Band gap: theory against experiment

Pb3Mg3(TeO6)(PO4)2 (P321). Calculations give 3.84 eV with r²SCAN+rVV10, 3.91 eV with DFT (r2SCAN) and 4.75 eV with hybrid DFT (HSE06). Measurements give 4.96 eV (trigonal).

La4InSbS9 (P41212). Calculations give 3.21 eV with hybrid DFT (HSE06), 2.03 eV with DFT (LDA) and 3.91 eV with PBE0. Measurements give 2.07 eV (optical gap).

ErPdSb (F-43m). Calculations give 0.00 eV with DFT (r2SCAN), 0.00 eV with DFT-PBEsol and 0.00 eV with LDA+U. Experiment gives 0.28 eV (polycrystal, Arrhenius slope of high-temperature resistivity).

alpha-Sr2V2O7. Calculations give 5.87 eV with PBE0, 3.82 eV with DFT (r2SCAN) and 5.06 eV with hybrid DFT (HSE06). Experiment gives 2.97 eV (powder, UV-visible absorption edge).

LaRhO3 (Pnma). Calculations give 2.91 eV with PBE0, 2.14 eV with hybrid DFT (HSE06) and 0.57 eV with DFT (LDA). Measurements give 1.6 eV.

W5SiB2 (I4/mcm). Calculations give 0.00 eV with DFT (r2SCAN), 0.00 eV with DFT-PBE and 0.00 eV with DFT-PBEsol. In the lab it is 0 eV (Mo5SiB2 type (T2), a metal, no gap).

TlSbP2Se6 (P21). Calculations give 2.07 eV with hybrid DFT (HSE06), 2.12 eV with DD-r²SCANH with spin-orbit coupling and 1.68 eV with r²SCAN+rVV10. Measurements give 1.68 eV (powder, diffuse reflectance).

K2ZnTe2 (Ibam). Calculations give 2.03 eV with DFT-PBEsol, 2.89 eV with hybrid DFT (HSE06) and 2.39 eV with DFT (r2SCAN). Measurements give 3.0 eV (powder, optical).

Pd4Se (P-421c). Calculations give 0.00 eV with DFT-PBEsol, 0.00 eV with hybrid DFT (HSE06) and 0.00 eV with DFT (r2SCAN). Measurements give 0 eV (a metal, no gap).

L12 LaTl3. Calculations give 0.00 eV with DFT (LDA), 0.00 eV with DFT (r2SCAN) and 0.00 eV with DFT-PBE. Experiment gives 0 eV (AuCu3 type, a metal, no gap).

Co9S8 (Fm-3m). Calculations give 0.00 eV with DFT-PBE, 0.00 eV with hybrid DFT (HSE06) and 0.00 eV with DFT (LDA). Experiment gives 0 eV (metallic, no gap).

rock-salt BaSe (Fm-3m). Calculations give 3.08 eV with GW (G₀W₀@PBEsol), 1.72 eV with DFT (LDA) and 2.85 eV with GW (G₀W₀@LDA). Measurements give 3.7 eV and 3.42 eV (NaCl type, single crystal, 2 K, indirect, X conduction band to Γ valence band).

FeTa3S6 (P6322). Calculations give 0.00 eV with DFT (r2SCAN), 0.00 eV with DFT-PBE and 0.00 eV with DFT-PBEsol. In the lab it is 0 eV (metallic, no gap).

Zr3Ir (I-42m). Calculations give 0.00 eV with hybrid DFT (HSE06), 0.00 eV with DFT (r2SCAN) and 0.00 eV with DFT (LDA). Measurements give 0 eV (a metal, no gap).

Tl4PbTe3 (I4/mcm). Calculations give 1.07 eV with PBE0, 0.37 eV with hybrid DFT (HSE06) and 0.14 eV with DFT-PBE. Measurements give 0.19 eV (tetragonal, single crystal, ellipsometry / UV-vis diffuse reflectance).

cubic Laves phase NbCo2. Calculations give 0.00 eV with DFT-PBEsol, 0.00 eV with DFT (LDA) and 0.00 eV with DFT-PBE. Measurements give 0 eV (MgCu2 type, a metal, no gap).